Computed values

| formula | space group | system | functional | result | experiment |
|---|---|---|---|---|---|
| LaPtAuZn2 | P4/nmm | - | r2SCAN | D(E) averaged from about 0.4 eV below to about 0.4 eV above E$_F$ 0.554 states/eV per atom | - |
| rock-salt zirconium(III) nitride | Fm$\bar{3}$m, #225 | - | vdW-DF3-opt2 | D(E) averaged from about 0.4 eV below to about 0.4 eV above E$_F$ 0.329 states/eV per atom; Hill shear modulus 153.6 GPa; VRH Young's modulus 385.1 GPa; elastic tensor component C$_{11}$ 563.5 GPa; elastic tensor component C$_{12}$ 109.5 GPa; elastic tensor component C$_{44}$ 117.7 GPa | shear modulus = 159 GPa (NaCl type), Young's modulus = 510 GPa (fcc), C11 = 471 GPa (295 K, neutron scattering), C12 = 88 GPa (rock salt), C44 = 138 GPa (rock salt) |
| TiRu | P4/nmm | - | revTPSS | D(E) averaged from about 0.4 eV below to about 0.4 eV above E$_F$ 0.838 states/eV per atom | - |
| MoCrP$_2$ | P$\bar{6}$m2, #187 | (2,2) superlattice | r2SCAN | D(E) averaged from about 0.4 eV below to about 0.4 eV above E$_F$ 0.503 states/eV per atom | - |
| BiInMnZr$_6$ | P$\bar{6}$, #174 | - | HSE06 | D(E) averaged from about 0.4 eV below to about 0.4 eV above E$_F$ 0.755 states/eV per atom | - |
| MnFe3Co3Pt | Pm | 2 + 2 superlattice | PBEsol | D(E) averaged from about 0.4 eV below to about 0.4 eV above E$_F$ 1.057 states/eV per atom; electron spin polarization in an energy window around E$_F$ -34.09 %; largest local magnetic moment (spin contribution) 2.875 μB | - |
| Ga$_2$AuPdZr$_2$ | P$\bar{3}$m1, #164 | (2,2) superlattice | HSE06 | D(E) averaged from about 0.4 eV below to about 0.4 eV above E$_F$ 0.420 states/eV per atom; Hill shear modulus 59.69 GPa; VRH Young's modulus 155.8 GPa; Poisson's ratio (Voigt–Reuss–Hill average) 0.305; v$_L$ (polycrystal) 4.666 km/s; v$_t$ (polycrystal) 2.470 km/s | - |
| AlZr$_2$HfN | Cmcm, #63 | - | optB86b-vdW | D(E) averaged from about 0.4 eV below to about 0.4 eV above E$_F$ 0.589 states/eV per atom | - |